Calculated properties

According to PBEsol, B2 TlMg (space group Pm-3m, cubic) (ε_biax = +1.5% in the (001) plane) has a lowest zone-center optical phonon frequency (negative if imaginary) of 142.9 cm-1.
At the PET-OMat-S (machine-learned potential) level, KCu2Se2 (space group I4/mmm, tetragonal) (remark: without LO-TO splitting) shows a highest optical phonon frequency at Γ of 185 cm-1.
According to HSE06@PBE, K4GeCS6 (space group P-62m) has a theoretical direct gap Eg,dir of 3.034 eV.
Experiment gives unstrained SiO2 (quartz, P3121) a band gap of 9.0 eV (approximate). According to PW91, SiO2 (space group C2/c, monoclinic) (uniaxial strain ε = -1.6% along [001]) has a theoretical Eg of 5.8 eV.
At the PBEsol level, MgZn3S3Te (space group P3m1) (+1.5% uniaxial strain along [11-20]) shows a V/N of 22 Å3/atom.
As measured, GeO2 (rutile, P42/mnm) at ambient pressure has a highest zone-centre phonon of 870 cm⁻¹ (B2g Raman). At the PBEsol level, rutile GeO2 (space group P42/mnm) (at 5 GPa) (remark: without LO-TO splitting) shows a highest optical phonon frequency at Γ of 844 cm-1.
At the PBEsol level, ordered Sc0.6In0.4N (space group R-3m, rhombohedral) (ε_biax = -3% in the (0001) plane) shows a V/N of 11 Å3/atom.
According to PBE, BeNi (space group Pm-3m) has a density of states within about 0.2 eV of the Fermi energy of 0.493 states/eV per atom and a mean Fermi velocity ⟨vF⟩ of 4.458 10⁵ m/s.
According to MACE-MPA-0 (machine-learned potential), WZrS2 (space group Pmm2, orthorhombic) has a V/N of 16 Å3/atom.
At the LDA level, MoWSeTe3 (space group P3m1, trigonal) shows a theoretical Eg of 0.6 eV.
According to PBE, TiRuO4 (space group Cmmm) (+3% biaxial strain in the (100) plane) has a net magnetization of 0.3 μ_B/atom.
According to LDA, VN (space group P63mc, hexagonal) (under 9 GPa pressure) (remark: doubtful: it includes the strain energy of another functional's geometry) has a H − HB1 of 390.5 meV/atom.
According to EAM (force field), Cu5Ni2 (space group C2/m, monoclinic) (ε_biax = -3% in the (001) plane) has a V/N of 11 Å3/atom.
At the PBEsol level, Al3PdNiCe (space group P63/mmc, hexagonal) shows a density of states within about 0.4 eV of the Fermi energy of 1.324 states/eV per atom.
According to PBEsol, a sheet of SnSiS2Se2 has an average nearest-neighbor distance of 2.426 Å, a thickness between the outermost atoms of 2.954 Å, a unit-cell edge length a of 3.533 Å, a cell length b of 6.196 Å and an avg. NN distance at the Si site (6 neighbors) of 2.424 Å.
In experiments on Gd2O3 (C2/m), the shear modulus is 58.8 GPa (polycrystal, room-temperature moduli extrapolated linearly to zero porosity). In experiments on Gd2O3 (phase not stated), the Young's modulus is 124 GPa (ceramic, containing about 2% Tb, sintered at 1500 C). According to CHGNet 0.3.0 (machine-learned potential), hexagonal Gd2O3 (space group P-3m1, trigonal) has an isotropic shear modulus μ (Hill approximation) of 42.89 GPa, a Young's modulus (Voigt–Reuss–Hill average) of 117.5 GPa, a C11 of 238.0 GPa, a C12 of 155.5 GPa, a C13 of 109.3 GPa and a C33 of 168.6 GPa.
According to r²SCAN, Cu2CdZnO4 (space group Pm) has a density of states within about 0.2 eV of the Fermi energy of 0.760 states/eV per atom.
According to PET-MAD-S 1.6 (machine-learned potential), Ti2Hf2Si3Ge (space group Pm, monoclinic) has a V/N of 16 Å3/atom.
At the PBE level, a 2D sheet of ZrWTe4 shows a ΔHf of -0.4 eV/atom.
At the PBE level, NbTaLi2O6 (space group R3, rhombohedral) (+2.25% (0001) biaxial strain, out-of-plane dimension fixed) (remark: doubtful) shows a conduction-band effective mass of 1.42 m_0.
According to PBEsol, GaAlInScN4 (space group Imma, orthorhombic) (+1.6% (010) biaxial strain, out-of-plane dimension fixed) has an average nearest-neighbor distance of 2.153 Å, a shortest In–neighbor distance in the first coordination shell of 2.294 Å and a longest In–X distance (X = first-shell neighbor) of 2.305 Å.
According to rVV10, NbMoS4 (space group P-6m2) has a density of 4.614 g/cm3, an average nearest-neighbor distance of 2.470 Å, a unit-cell edge length a of 3.302 Å, a c of 12.09 Å and an avg. NN distance at the S site (3 neighbors) of 2.470 Å.
At the LDA level, a sheet of HfZrS4 (remark: doubtful) shows a conduction-band effective mass of 0.39 m_0.
At the PBEsol level, GaB3N2P2 (space group Amm2) shows a V/N of 10 Å3/atom.